Computed values

According to r2SCANh, PrAs in Fm-3m has an average volume per atom of 28 Å³ per atom. As measured, it has a volume of 26.96 Å³/atom (diffraction).

According to DFT-HSE06, Ag5SbS4 in Cmc21 has an average volume per atom of 22 Å³ per atom. When it is measured, the volume is 20.80 Å³/atom (diffraction).

At the PBE+D3 level, ferric selenite in P63/m, no. 176 (remark: D3 may have made this false) shows an average volume per atom of 14 Å³ per atom. Experimentally, it has a volume of 14.04 Å³/atom (293 K, diffraction).

At the HSEsol level, Ta5Ge3 in I4/mcm, no. 140 shows an average volume per atom of 16 Å³ per atom.